Calculated properties

Q: What does r²SCAN give for Ag4Ni3Co [R3m]?
A: The crystallographic density D_x is 9.814 g/cm3, the average nearest-neighbor distance is 2.625 Å, the unit-cell parameter a is 2.712 Å, the c is 53.12 Å and the mean bond length between the Ag site and its 12 nearest neighbours is 2.747 Å.

Q: What does PBE0 give for TiLaNO2 [I212121] (biaxial ε_∥ = +3%, (001) plane)?
A: The computed band gap E_g is 3.03 eV.

Task: estimate the rVV10 result for C2H4O2SSe [Pc] (-3% uniaxial strain along [010]).
Answer: electron effective mass m* 1.05 mₑ

Q: What does rev-vdW-DF2 give for RuKO3 [Pm-3m]?
A: The ΔH_f is -1.38 eV per atom.

Q: What does r²SCAN give for KSbI4 [C2/m] (remark: doubtful)?
A: The electron effective mass m* is 0.68 mₑ.

Task: estimate the GGA-PBEsol result for Sn2In2Au5 [P-3m1] (under 2 GPa pressure).
Answer: computed band gap E_g 0.00 eV

Q: What does SevenNet-l3i5 (machine-learned potential) give for Al4NiRh2 [R-3m] (-4.5% biaxial strain parallel to (0001), zero out-of-plane strain)?
A: The E_strain is 75.40 meV/atom and the mean biaxial stress (tension positive) is -21.60 GPa.

Task: estimate the r²SCAN result for Hf3Zr2VN6 [P3m1] (+1% biaxial strain in the (0001) plane).
Answer: unit-cell parameter a 3.136 Å, c 16.15 Å, crystallographic density D_x 10.30 g/cm3, average nearest-neighbor distance 2.245 Å, minimum first-shell distance around Hf 2.254 Å and longest Hf–neighbour distance in the first coordination sphere 2.273 Å

Task: estimate the r²SCAN result for LaSb2O4Cl [P4/mmm].
Answer: hole conductivity effective mass (directional harmonic mean) 0.815 mₑ, isotropic shear modulus μ (Hill approximation) 30.26 GPa, Hill-averaged Young's modulus 80.33 GPa, elastic modulus C11 175.6 GPa and elastic modulus C12 83.01 GPa

Q: What does SevenNet-l3i5 (machine-learned potential) give for SrCu2SbF8 [P-1]?
A: The volume is 14.6 Å3/atom.

Q: What does HSE06 give for CoIrMo4Si2 [P-4m2]?
A: The near-Fermi-level density of states (DOS, window half-width ≈ 0.2 eV) is 0.298 states/eV per atom, the spin polarisation in the vicinity of the Fermi level is 72.01 % and the largest atomic spin magnetic moment is 1.783 μ_B.

Task: estimate the SevenNet-0 (machine-learned potential) result for CuPdAgIn [Pmm2].
Answer: ΔH_f -0.19 eV per atom

Task: estimate the r2SCAN+D3(BJ) result for Bi4Ti [Ibam].
Answer: near-Fermi-level density of states (DOS, window half-width ≈ 0.4 eV) 0.604 states/eV per atom

Task: estimate the HSE06 result for ZrSi3 [Pm-3m].
Answer: computed band gap E_g 0.00 eV

Q: What does B1WC give for SnBa6O8 [Fm-3m]?
A: The computed E_g (direct) is 2.941 eV.

Q: What does GGA-PBEsol give for Cu2Ag2EuBaGe4 [C222]?
A: The near-Fermi-level density of states (DOS, window half-width ≈ 0.2 eV) is 0.736 states/eV per atom, the spin polarisation in the vicinity of the Fermi level is 54.46 % and the largest atomic spin magnetic moment is 6.743 μ_B.

Q: What does GGA-PBEsol give for CeFe2Al3 [P6/mmm] (remark: doubtful)?
A: The volume is 16.0 Å3/atom.

As measured, CsPbBr3 (Pnma) has a volume of 39.83 Å³/atom (diffraction).
Task: estimate the GGA-PBEsol result for CsPbBr3 [I4/mcm].
Answer: volume 39.2 Å3/atom

Task: estimate the HSE12+SOC result for Ag3Pt [P63/mmc] (starting from the Cmcm structure).
Answer: near-Fermi-level density of states (DOS, window half-width ≈ 0.2 eV) 0.249 states/eV per atom and structural energy difference relative to the I4/mmm form 138.6 meV/atom

Q: What does r²SCAN give for GaNaTe2 [R-3m] (keeping the NaScTe2 lattice)?
A: The ⟨v_F⟩ is 2.900 10⁵ m/s.

Q: What does HSE06@PBE give for GeBi2Sb2Te7 [P-3m1] (-1.5% uniaxial strain along [11-20])?
A: The computed E_g (direct) is 0.479 eV.

Experimentally, unstrained TiCaO3 (orthorhombic perovskite, Pnma) has a smallest direct gap of 3.5 eV (Gamma-Gamma, approximate).
Task: estimate the r2SCAN0 result for tetragonal TiCaO3 perovskite (+1.5% shear, axes [100] and [001]).
Answer: computed E_g (direct) 4.921 eV

Task: estimate the r²SCAN result for SrN6 [P21/m].
Answer: volume 14.3 Å3/atom

Q: What does HSE06 give for GeSiC2 [R3m]?
A: The computed band gap E_g is 0.00 eV.

Task: estimate the HSE06 result for Hf2MgO5 [Cmcm].
Answer: computed E_g (direct) 6.560 eV and 50th-percentile optical transition energy 11.23 eV

Task: estimate the r²SCAN result for InHf2Te4 [P2/m] (+3% uniaxial deformation along [010]).
Answer: unit-cell parameter a 6.893 Å, cell parameter along the b axis 4.115 Å, c 8.491 Å, crystallographic density D_x 6.773 g/cm3, average nearest-neighbor distance 2.967 Å and minimum first-shell distance around In 3.387 Å

Task: estimate the r²SCAN result for Al5CoIr4 [P4/mmm] (biaxial ε_∥ = -1.2%, (001) plane).
Answer: reflectance (589 nm) 46.41 %, real refractive index (589 nm) 2.925, imaginary refractive index (589 nm) 2.535, real refractive index (193 nm) 2.297 and imaginary refractive index (193 nm) 1.367

Q: What does GGA-PBEsol give for RbNa2Ag3P2 [R-3m]?
A: The bulk modulus B_0 is 35 GPa.

Q: What does PET-MAD-S 1.6 (machine-learned potential) give for NaBBr4 [Cmcm] (remark: without LO-TO splitting)?
A: The highest Γ-point phonon frequency is 597 cm^-1.

Task: estimate the vdW-DF-C09 result for RhLu3O [R-3c].
Answer: near-Fermi-level density of states (DOS, window half-width ≈ 0.2 eV) 0.869 states/eV per atom

Task: estimate the GGA-PBEsol result for Al4B3P7 [Imm2] (keeping the Al4B3As7 lattice).
Answer: bulk modulus B_0 61 GPa

In the lab, Cr (phase not stated) shows a band gap of 0 eV (metallic, no gap).
Task: estimate the HSE06 result for Cr [Fm-3m].
Answer: computed band gap E_g 0.00 eV